DFT results

According to DFT-PBE, a sheet of WS2 (-1.5% biaxial strain in its plane) has a calculated band gap Eg of 2.03 eV. At the DFT-r2SCAN level, tetragonal PbHfO3 (space group P4mm) shows a calculated band gap Eg of 2.64 eV. In experiments on PbHfO3 (perovskite, Pbam), the band gap is 3.4 eV (optical measurement). According to DFT-PBE, rhombohedral YAlO3 (space group R-3c) (+1.5% biaxial strain in the (0001) plane, other dimensions held) has a calculated band gap Eg of 4.96 eV. At the DFT-PBEsol level, trigonal Ta2W3C2N3 (space group P3m1) (+0.5% biaxial strain in the (0001) plane) shows a calculated band gap Eg of 0.00 eV. At the DFT-PBE level, orthorhombic SnSi2O6 (space group C222) shows a calculated band gap Eg of 3.20 eV. According to HSEsol, rock-salt ScN (space group Fm-3m) has a calculated band gap Eg of 0.84 eV. Measurements on it find a band gap of 0.9 eV. According to DFT (LDA), trigonal SnPF (space group P3m1) (on the lattice of SnAsF) has a calculated band gap Eg of 0.63 eV. At the vdW-DF-C09 level, CdCl2-type CoCl2 (space group R-3m) (+1.6% uniaxial strain along [11-20]) shows a calculated band gap Eg of 0.00 eV. Measurements on unstrained CoCl2 (R-3m) find an optical gap of 3.35 eV (single crystal, charge-transfer absorption edge). At the PBE+D3(BJ) level, NaCu3O2 (space group R-3m) shows a calculated band gap Eg of 1.32 eV. At the DFT-PBE level, monoclinic Nb2AsP (space group Pc) (-0.75% uniaxial strain along [001]) shows a calculated band gap Eg of 0.00 eV. According to DFT-PBEsol, tetragonal Cs2K3LiO2Te (space group P-4m2) has a calculated band gap Eg of 0.63 eV. According to DFT (LDA), cubic CsRbPtCl6 (space group F-43m) has a calculated band gap Eg of 1.50 eV. According to PBE0@PBE, Ga2Al5As7 (space group C2) (+3% biaxial strain in the (100) plane) has a calculated band gap Eg of 2.38 eV. According to DFT-HSE06, an isolated sheet of PbTiBr6 (+3.2% uniaxial strain along a shortest lattice vector) has a calculated band gap Eg of 2.37 eV. According to GW (G0W0@LDA), hexagonal WMoTe4 (space group P-6m2) has a calculated band gap Eg of 0.87 eV. According to DFT (LDA), orthorhombic In4Al2B2Sb3As5 (space group Amm2) has a calculated band gap Eg of 0.00 eV. At the HSE06@PBE level, m-ZrO2 shows a calculated band gap Eg of 5.56 eV. In the lab, ZrO2 (P21/c) shows a band gap of 5.5 eV. At the GW (G0W0@PBE) level, ZrTiO4 (space group Pc) (-3.6% biaxial strain in the (010) plane) shows a calculated band gap Eg of 4.34 eV. Experiment gives unstrained ZrTiO4 (alloy, Pbcn) a band gap of 3.65 eV (diffuse reflectance at room temperature). According to r2SCAN0, cubic Sr2ZrTiO6 (space group Fm-3m) has a calculated band gap Eg of 5.02 eV. According to DFT-PBE, γ''-NbNi3 (space group I4/mmm) has a calculated band gap Eg of 0.00 eV. At the DFT-PBEsol level, orthorhombic Zr3CN2 (space group Immm) (+1% uniaxial strain along [001]) shows a calculated band gap Eg of 0.00 eV. According to optB88-vdW, coesite (SiO2) (-4.5% biaxial strain in the (001) plane, other dimensions held) has a calculated band gap Eg of 6.22 eV. As measured, unstrained SiO2 (quartz, P3121) has a band gap of 9.0 eV (approximate). At the DFT-HSE06 level, rhombohedral GaFe3O6 (space group R3) shows a calculated band gap Eg of 3.29 eV. At the PBE0@PBE level, GaAlAs2 (space group P3m1) shows a calculated band gap Eg of 1.89 eV. At the DFT-PBEsol level, cubic BaTiO3 (space group Pm-3m) (-1% uniaxial strain along [111]) shows a calculated band gap Eg of 1.75 eV. Experiment gives unstrained BaTiO3 (Pm-3m) a band gap of 3.41 eV (thermal gap from high-temperature equilibrium conductivity (above 600 C), conductivity minimum vs PO2). According to HSE06@PBE, tetragonal RbInZr2O6 (space group I-42m) has a calculated band gap Eg of 3.13 eV. According to LAK, tetragonal PbTi2SnO6 (space group P4/mmm) has a calculated band gap Eg of 1.67 eV. According to DFT-r2SCAN, Sc3In2N5 (space group I4/mmm) (+3% biaxial strain in the (001) plane) has a calculated band gap Eg of 0.95 eV. At the HSE06@PBE level, MgCdSn2O6 (space group R3) (at 2.5 GPa) shows a calculated band gap Eg of 3.42 eV. At the DFT-HSE06 level, In2GaNAs2 (space group P3m1) shows a calculated band gap Eg of 0.00 eV. According to DFT-PBE, trigonal Li2MnF6 (space group P-31c) (+4.5% uniaxial strain along [0001], other dimensions held) has a calculated band gap Eg of 2.49 eV. According to DFT-PBEsol, hexagonal Mg2MoP2F (space group P-6m2) has a calculated band gap Eg of 0.00 eV.